Within DFT-LDA, ScIn4GaN6 [#156] (biaxial ε∥ = +0.5%, (0001) plane) is found to have a volume of 14.3 Å³/atom.
Within GGA-PBE, ordered Sn0.75Si0.25O2 [#65] is found to have a volume of 11.5 Å³/atom.
PdAuSn8 [#21] was studied in revPBE, where its volume equals 26.6 Å³/atom.
In2Al2P3As [Pm] was studied in MACE-MPA-0 (machine-learned potential), where its volume equals 24.1 Å³/atom.
Li3Cl2F [#139] was studied in SevenNet-0+D3(BJ) (machine-learned potential), where its volume equals 13.9 Å³/atom.
Within vdW-DF-cx, FeCo3PtNi3 [#115] is found to have a volume of 11.2 Å³/atom.
C15 MgZn2 (geometry optimized from trigonal R32) was studied in GGA-PBEsol, where its volume equals 15.9 Å³/atom. As measured, MgZn2 (P63/mmc) has a volume of 16.23 Å³/atom (diffraction).
Within GGA-PBE, Cu6B2C3O3 [#25] is found to have a volume of 10.7 Å³/atom.